Computed values

Experimentally, Cs2GeF6 (Fm-3m) has a = 9.01 Å (K2PtCl6 type (J1_1)) and a density of 4.1 g/cm³ (I1_1). Within DFT-PBEsol, Cs2GeF6 (Fm-3m) is found to have a lattice parameter along the a axis of 8.926 angstrom, a crystal density of 4.226 g/cm3 and an average nearest-neighbor distance of 2.124 angstrom.
In the lab, unstrained CsPbBr3 (orthorhombic, Pnma) shows a density of 4.86 g/cm³. Within hybrid DFT (HSE06), CsPbBr3 (Cmcm) (under uniaxial strain of -1% in the [100] direction) is found to have a lattice parameter along the a axis of 4.488 angstrom, a lattice parameter b of 15.43 angstrom, a unit cell dimension c of 11.48 angstrom, a crystal density of 4.845 g/cm3, an average nearest-neighbor distance of 3.161 angstrom and a shortest Pb–neighbor distance in the first coordination shell of 3.018 angstrom.
Pb2MgCdSn2Se6 (C2) (-1.5% isotropic strain within the (010) plane) was studied in hybrid DFT (HSE06), where its lattice parameter along the a axis equals 7.205 angstrom, its lattice parameter b equals 12.77 angstrom, its unit cell dimension c equals 7.208 angstrom, its crystal density equals 6.763 g/cm3, its average nearest-neighbor distance equals 2.830 angstrom and its shortest Se–neighbor distance in the first coordination shell equals 2.738 angstrom.
MnPtNiSn (F-43m) (at 4 GPa) was studied in DFT-PBEsol, where its lattice parameter along the a axis equals 6.144 angstrom, its crystal density equals 12.24 g/cm3, its average nearest-neighbor distance equals 2.660 angstrom and its average Sn-site bond length (8 nearest neighbors) equals 2.660 angstrom.
Cu2ZnSi2 (C2/m) (+1% isotropic strain within the (001) plane) was studied in DFT (r2SCAN), where its lattice parameter along the a axis equals 5.198 angstrom, its lattice parameter b equals 6.460 angstrom, its unit cell dimension c equals 4.537 angstrom, its crystal density equals 5.605 g/cm3, its average nearest-neighbor distance equals 2.405 angstrom and its shortest Cu–neighbor distance in the first coordination shell equals 2.377 angstrom.
Within DFT (r2SCAN), Cr8Ru (I4/mmm) (+1.5% biaxial strain in the (001) plane) is found to have a lattice parameter along the a axis of 8.678 angstrom, a unit cell dimension c of 2.818 angstrom, a crystal density of 8.091 g/cm3, an average nearest-neighbor distance of 2.425 angstrom, a shortest Ru–neighbor distance in the first coordination shell of 2.550 angstrom and a maximum first-shell Ru–neighbour separation r_max of 2.910 angstrom.
As measured, Bi2O3 (P21/c) has a = 5.849, b = 8.166, c = 7.51 Å (monoclinic alpha, P21/c setting, on the paper's own axes) and a density of 9 g/cm³ (bismite). alpha-Bi2O3 (P21/c) was studied in DFT (r2SCAN), where its lattice parameter along the a axis equals 5.880 angstrom, its lattice parameter b equals 8.181 angstrom, its unit cell dimension c equals 7.498 angstrom, its crystal density equals 9.305 g/cm3, its average nearest-neighbor distance equals 2.160 angstrom and its lattice angle β of the conventional cell equals 112.8 °.
Within r2SCAN+D3(BJ), C4H9PO4S (Pc) is found to have a lattice parameter along the a axis of 7.075 angstrom, a lattice parameter b of 5.106 angstrom, a unit cell dimension c of 13.03 angstrom, a crystal density of 1.515 g/cm3, an average nearest-neighbor distance of 1.246 angstrom and a lattice angle β of the conventional cell of 120.9 °.
Within HSE06+D3, C2H4P4 (Cc) is found to have a lattice parameter along the a axis of 6.117 angstrom, a lattice parameter b of 14.58 angstrom, a unit cell dimension c of 8.112 angstrom, a crystal density of 1.419 g/cm3, an average nearest-neighbor distance of 1.454 angstrom and a lattice angle β of the conventional cell of 100.5 °.
Within DFT-PBEsol, BeZn2SSe2 (Imm2) is found to have a lattice parameter along the a axis of 3.777 angstrom, a lattice parameter b of 3.798 angstrom, a unit cell dimension c of 16.27 angstrom, a crystal density of 4.693 g/cm3 and an average nearest-neighbor distance of 2.293 angstrom.
In experiments on AlN (wurtzite, P63mc), the density is 3.3 g/cm³ (298 K). Within DFT (r2SCAN), AlN (R3m) is found to have a lattice parameter along the a axis of 3.094 angstrom, a unit cell dimension c of 37.65 angstrom, a crystal density of 3.271 g/cm3 and an average nearest-neighbor distance of 1.889 angstrom.
Ge7S2SeTe4 (R3m) (+0.8% isotropic strain within the (0001) plane) was studied in DFT (r2SCAN), where its lattice parameter along the a axis equals 4.069 angstrom, its unit cell dimension c equals 74.25 angstrom, its crystal density equals 5.436 g/cm3, its average nearest-neighbor distance equals 2.716 angstrom, its shortest Ge–neighbor distance in the first coordination shell equals 2.589 angstrom and its maximum first-shell Ge–neighbour separation r_max equals 3.265 angstrom.
Te2BiAsCl2 (Cm) was studied in r2SCAN+D3(BJ), where its lattice parameter along the a axis equals 26.27 angstrom, its lattice parameter b equals 4.059 angstrom, its unit cell dimension c equals 7.063 angstrom, its crystal density equals 5.579 g/cm3, its average nearest-neighbor distance equals 2.734 angstrom and its lattice angle β of the conventional cell equals 105.4 °.
When unstrained FeB (Pnma) is measured, the density is 6.75 g/cm³. Within DFT (r2SCAN), FeB (P-6m2) (under uniaxial strain of +1.5% in the [1-100] direction) is found to have a lattice parameter along the a axis of 2.659 angstrom, a unit cell dimension c of 2.664 angstrom, a crystal density of 6.847 g/cm3, an average nearest-neighbor distance of 2.025 angstrom, a shortest B–neighbor distance in the first coordination shell of 2.025 angstrom and a maximum first-shell B–neighbour separation r_max of 2.032 angstrom.
Within HSE06+D3, Sn3SiS4Se4 (P2/m) is found to have a lattice parameter along the a axis of 6.323 angstrom, a lattice parameter b of 3.648 angstrom, a unit cell dimension c of 12.56 angstrom, a crystal density of 4.748 g/cm3, an average nearest-neighbor distance of 2.506 angstrom and a lattice angle β of the conventional cell of 91.01 °.
Pd5ZnBi (P4/mmm) was studied in DFT (r2SCAN), where its lattice parameter along the a axis equals 3.947 angstrom, its unit cell dimension c equals 7.696 angstrom, its crystal density equals 11.17 g/cm3, its average nearest-neighbor distance equals 2.742 angstrom, its shortest Zn–neighbor distance in the first coordination shell equals 2.736 angstrom and its maximum first-shell Zn–neighbour separation r_max equals 2.791 angstrom.
Within hybrid DFT (HSE06), Ag3AlGa2S6 (P31m) (P31m order with 67% unlike pairs) is found to have a lattice parameter along the a axis of 6.155 angstrom, a unit cell dimension c of 6.850 angstrom, a crystal density of 5.041 g/cm3 and an average nearest-neighbor distance of 2.421 angstrom.
Experiment gives C26H12F2N2O4 (P21/c) a = 16.538, b = 8.393, c = 7.205 Å (single crystal, 295 K, single-crystal X-ray diffraction, on the paper's own axes). Within HSE06+D3, C26H12F2N2O4 (P2_1/c) (at a pressure of 2 GPa) (remark: doubtful: two programs disagree under rVV10) is found to have a lattice parameter along the a axis of 15.17 angstrom and a ΔV/V0 of -11.30 %.
Within DFT (r2SCAN), Mn2Fe3Pt2Ni (Pmm2) (at a pressure of 6 GPa) (remark: not the ground state) is found to have a lattice parameter along the a axis of 3.487 angstrom, a lattice parameter b of 5.475 angstrom, a unit cell dimension c of 5.491 angstrom, a crystal density of 11.50 g/cm3, an average nearest-neighbor distance of 2.590 angstrom and a shortest Fe–neighbor distance in the first coordination shell of 2.579 angstrom.
MnCo2Al (P4/mmm) was studied in DFT (r2SCAN), where its lattice parameter along the a axis equals 5.671 angstrom, its unit cell dimension c equals 5.659 angstrom, its crystal density equals 7.291 g/cm3 and its average nearest-neighbor distance equals 2.442 angstrom.
Within hybrid DFT (HSE06), KCdCrBr6 (P312) (-0.5% isotropic strain within the (0001) plane) is found to have a lattice parameter along the a axis of 6.886 angstrom, a unit cell dimension c of 7.347 angstrom, a crystal density of 3.759 g/cm3, an average nearest-neighbor distance of 2.641 angstrom, a shortest Br–neighbor distance in the first coordination shell of 2.521 angstrom and a maximum first-shell Br–neighbour separation r_max of 2.777 angstrom.
HfGeW2Si2 (Amm2) was studied in DFT (r2SCAN), where its lattice parameter along the a axis equals 3.560 angstrom, its lattice parameter b equals 4.227 angstrom, its unit cell dimension c equals 12.32 angstrom, its crystal density equals 12.09 g/cm3 and its average nearest-neighbor distance equals 2.602 angstrom.
Within hybrid DFT (HSE06), InAl3As2P2 (P3m1) (under uniaxial strain of -0.5% in the [11-20] direction) is found to have a lattice parameter along the a axis of 4.008 angstrom, a unit cell dimension c of 13.19 angstrom, a crystal density of 3.702 g/cm3, an average nearest-neighbor distance of 2.418 angstrom, a shortest P–neighbor distance in the first coordination shell of 2.366 angstrom and a maximum first-shell P–neighbour separation r_max of 2.501 angstrom.
MoSi3C4 (Pmm2) (Pmm2 order) was studied in DFT (r2SCAN), where its lattice parameter along the a axis equals 3.052 angstrom, its lattice parameter b equals 6.365 angstrom, its unit cell dimension c equals 4.532 angstrom, its crystal density equals 4.305 g/cm3 and its average nearest-neighbor distance equals 1.895 angstrom.